First-principles data

We ran r2SCAN+D3(BJ) on Pt2S2SeTe in C2/m, no. 12 ([010] axis strained uniaxially by -0.5%) and found that its lattice constant a is 12.63 Å, its lattice constant b is 3.677 Å, its lattice constant c is 12.76 Å, its density is 8.374 g/cm³, its mean distance to the nearest neighbour is 2.449 Å and its shortest distance from Te to its first shell of neighbours is 2.622 Å.

Experiment gives BiTaO4 (Pnna) a volume of 13.72 Å³/atom (diffraction). When BiTaO4 in Cmc21, no. 36 is calculated with GGA-PBE, the volume is 15 Å³/atom.

When Sn2GeSi in R3m is calculated with GGA-PBE, the density of states within about 0.2 eV of the Fermi level is 0.179 states/eV per atom and the mean Fermi velocity is 4.637 10⁵ m/s.

Experiment gives unstrained WO3 (P21/c) an electron mass of 0.9 m_e (298 K, approximate value). When tetragonal WO3 in P4/ncc (+1.2% biaxial strain in the (001) plane) is calculated with r2SCAN meta-GGA (remark: doubtful), the mean electron mass is 0.29 m_e.

When wurtzite ZnS in P63mc, no. 186 (+1.5% biaxial (10-10) strain at constant perpendicular cell length) is calculated with Stillinger-Weber (force field), the energy relative to the unstrained cell is 4.315 meV/atom and the mean in-plane stress, positive in tension is 2.230 GPa.

We ran GGA-PBEsol on Zr2TiO6 in I4/mmm and found that its energy of formation is -3.3 eV/atom.

When a sheet of CdBr2 (+0.75% biaxial strain in its plane) is calculated with GGA-PBE, the lowest optical phonon at the zone centre (negative if imaginary) is 67.60 cm⁻¹.

We ran vdW-DF2 on ScAlN2 in P3m1 (+2.4% uniaxial strain along [11-20]) and found that its volume is 13 Å³/atom.

We ran HSE06 hybrid DFT on GaAl2As3 in P3m1, no. 156 (+1.2% (0001) biaxial strain) and found that its calculated smallest direct gap is 1.701 eV.

When Pr2CrSbAs in P63/mmc, no. 194 is calculated with GGA-PBE, the volume is 27 Å³/atom.

When TiMo in C2/m, no. 12 ([001] axis strained uniaxially by +1.5%) is calculated with EAM (force field), the energy relative to the unstrained cell is 1.368 meV/atom and the uniaxial stress, positive in tension is 1.689 GPa.

When ZrO2 in Pca21 (-1.6% uniaxial strain along [001]) is calculated with GGA-PBE, the longest distance from Zr to its first shell of neighbours is 2.286 Å and the mean transverse strain is 0.365 %.

We ran r2SCAN meta-GGA on MgZnAl4O8 in F-43m, no. 216 and found that its volume is 9 Å³/atom.

Experiment gives unstrained NaMgAs (P4/nmm) a volume of 23.26 Å³/atom (diffraction). When NaMgAs in P4/nmm, no. 129 ([001] axis strained uniaxially by +0.75%) is calculated with PET-MAD-S 1.6 (machine-learned potential), the volume is 23 Å³/atom.

When Ga2Al2SiO8 in C2/m, no. 12 (+0.8% (001) biaxial strain) is calculated with GGA-PBE, the longest distance from Al to its first shell of neighbours is 2.023 Å and the strain normal to the (001) plane is -0.471 %.

When MgBeS4 in P21/c is calculated with PET-OMAD-S (machine-learned potential), the shear modulus (Hill average) is 49.55 GPa, the Young's modulus (Hill average) is 122.3 GPa, the Poisson's ratio (Hill average) is 0.234, the longitudinal speed of sound in a polycrystal is 7.141 km/s, the transverse speed of sound in a polycrystal is 4.208 km/s and the elastic Debye temperature is 551.2 K.

Experimentally, SiC (F-43m) has a band gap of 2.42 eV (cubic). We ran r2SCAN meta-GGA on 3C-SiC in F-43m and found that its calculated band gap is 1.7 eV.

Experiment gives Ni3Sn2S2 (R-3m) a band gap of 0 eV (metallic, no gap). We ran LAK on shandite-type Ni3Sn2S2 in R-3m, no. 166 and found that its calculated band gap is 0.0 eV.

We ran GGA-PBEsol on Os6GeAs in R-3m, no. 166 and found that its energy of formation is 0.6 eV/atom.

When CoNiGe2Si2 in R-3m (+1.12% shear strain between [1-100] and [0001]) is calculated with GGA-PBEsol, the mean distance to the nearest neighbour is 2.344 Å, the shortest distance from Ge to its first shell of neighbours is 2.328 Å and the longest distance from Ge to its first shell of neighbours is 2.398 Å.

We ran GGA-PBE on SnGe2Se3 in C2/m (+2.25% biaxial strain in the (010) plane) and found that its volume is 25 Å³/atom.

We ran GGA-PBE on ZrTaNbN3 in Amm2, no. 38 (remark: doubtful: it includes the strain energy of another functional's geometry) and found that its energy of formation is -1.5 eV/atom.

We ran GGA-PBEsol on MgZn2O3 in P3m1 (P3m1 order with 33% unlike pairs) and found that its volume is 12 Å³/atom.

We ran GGA-PBEsol on defect chalcopyrite CdGa2Se4 (-3% (001) biaxial strain) and found that its hole mass (harmonic mean over directions) is 0.249 m_e, its energy relative to the unstrained cell is 6.851 meV/atom and its mean in-plane stress, positive in tension is -1.431 GPa.